Simulation summary

According to r²SCAN+rVV10, the lithium technetium iodide Li$_2$TcI$_6$ (#12) has a site magnetic moment (max.) of 2.06 μ_B, a spontaneous magnetization of 0.00 T, an unsigned degree of spin polarisation at E$_F$ of 0.0 % and an energy gain of the FM state over the most stable alternative spin configuration of -7 meV per magnetic atom.

At the r²SCAN+U level, the magnesium iron chromium oxide MgFeCr$_4$O$_8$ (#216) shows a site magnetic moment (max.) of 3.31 μ_B and a spontaneous magnetization of 0.16 T.

According to r²SCAN+rVV10, Mn4Rh5Sb (C2/m) has a site magnetic moment (max.) of 3.89 μ_B, a spontaneous magnetization of 1.47 T, an unsigned degree of spin polarisation at E$_F$ of 53 % and an energy gain of the FM state over the most stable alternative spin configuration of 26 meV per magnetic atom.

According to r²SCAN+U, the copper chromium oxide CuCrO$_2$ (#194) has a site magnetic moment (max.) of 2.44 μ_B, a spontaneous magnetization of 0.00 T and an energy gain of the FM state over the most stable alternative spin configuration of -4 meV per magnetic atom. Measurements on CuCrO2 (R-3m) find an ordered moment of 2.8 μB (for Cr, give or take 0.2, the largest moment of an elliptical helix, at 5 K, by neutron diffraction, on a single crystal).